Simulation summary

Crystal & Symmetry & Case & Functional & Remark & Result & experimental value \\
\hline
SnSi$_{5}$ & P3m1, no. 156 & at the lattice parameters of GeSi$_{5}$ & PET-OMat-S (machine-learned potential) & - & C44 40.76 GPa; Poisson's ratio (Voigt–Reuss–Hill average) 0.304; longitudinal wave speed c$_{L}$ in a polycrystal 6.908 km/s; isotropic aggregate V$_{S}$ 3.663 km/s; elastic Debye temperature θ$_{D}$ 442.6 K & - \\
ordered Si$_{0.5}$Sn$_{0.5}$ & P6$_{3}$mc, no. 186 & - & MACE-MPA-0 (machine-learned potential) & - & C44 25.17 GPa; Poisson's ratio (Voigt–Reuss–Hill average) 0.322; empirically estimated Vickers hardness 4.038 GPa; longitudinal wave speed c$_{L}$ in a polycrystal 4.783 km/s; isotropic aggregate V$_{S}$ 2.451 km/s; elastic Debye temperature θ$_{D}$ 271.2 K & - \\
Fe$_{9}$Pt$_{2}$Co & P4/mmm, no. 123 & - & EAM (force field) & - & C44 128.8 GPa; Poisson's ratio (Voigt–Reuss–Hill average) 0.324; longitudinal wave speed c$_{L}$ in a polycrystal 5.427 km/s; isotropic aggregate V$_{S}$ 2.771 km/s; elastic Debye temperature θ$_{D}$ 409.1 K & - \\
ordered RuGe$_{0.75}$Si$_{0.25}$ & R3, no. 146 & - & PET-OMat-S (machine-learned potential) & - & C44 62.99 GPa; Poisson's ratio (Voigt–Reuss–Hill average) 0.312; longitudinal wave speed c$_{L}$ in a polycrystal 5.359 km/s; isotropic aggregate V$_{S}$ 2.804 km/s; elastic Debye temperature θ$_{D}$ 384.7 K & - \\
TiWRuCo & P4mm, no. 99 & - & PET-OMat-S (machine-learned potential) & - & C44 100.2 GPa; Poisson's ratio (Voigt–Reuss–Hill average) 0.328; longitudinal wave speed c$_{L}$ in a polycrystal 5.249 km/s; isotropic aggregate V$_{S}$ 2.655 km/s; elastic Debye temperature θ$_{D}$ 367.6 K & - \\
Al & Fm-3m & - & RPBE & - & C44 39.89 GPa; Poisson's ratio (Voigt–Reuss–Hill average) 0.311; longitudinal wave speed c$_{L}$ in a polycrystal 6.982 km/s; isotropic aggregate V$_{S}$ 3.655 km/s; elastic Debye temperature θ$_{D}$ 479.5 K & C44 = 28.4 GPa (cubic, single crystal), Poisson's ratio = 0.345 (isotropic), longitudinal speed of sound = 6260 m/s, or 6.26 km/s (from measured elastic properties), transverse speed of sound = 3.08 km/s (polycrystal, 293 K), Debye temperature = 428 K (fcc) \\
PbSb2O6-type NiSb$_{2}$O$_{6}$ & - & - & r2SCAN+rVV10 & - & C44 65.95 GPa; maximum local spin moment 1.731 μB; Poisson's ratio (Voigt–Reuss–Hill average) 0.292; longitudinal wave speed c$_{L}$ in a polycrystal 6.314 km/s; isotropic aggregate V$_{S}$ 3.422 km/s; elastic Debye temperature θ$_{D}$ 507.3 K & NiSb2O6 (P42/mnm): ordered moment = 1.6 μB (for Ni, 1.5 K, neutron powder diffraction) \\
YRu3GaBi & P-6m2 & - & SevenNet-l3i5 (machine-learned potential) & - & C44 42.80 GPa & - \\
InAlPSb & P3m1 & - & DFT (PBE) & doubtful & C44 22.11 GPa; Poisson's ratio (Voigt–Reuss–Hill average) 0.274; empirically estimated Vickers hardness 4.192 GPa; longitudinal wave speed c$_{L}$ in a polycrystal 4.548 km/s; isotropic aggregate V$_{S}$ 2.539 km/s; elastic Debye temperature θ$_{D}$ 275.9 K & - \\
Li$_{3}$Nb$_{2}$Ir$_{3}$B & R3m, no. 160 & - & PET-OMat-S (machine-learned potential) & - & C44 27.53 GPa & - \\
rock-salt ZrN & Fm$\bar{3}$m, no. 225 & - & PW91 & - & C44 120.7 GPa & C44 = 138 GPa (rock salt) \\
Nb$_{4}$CrC$_{2}$N$_{3}$ & P$\bar{6}$m2, no. 187 & - & PET-OMat-S (machine-learned potential) & - & C44 192.7 GPa & - \\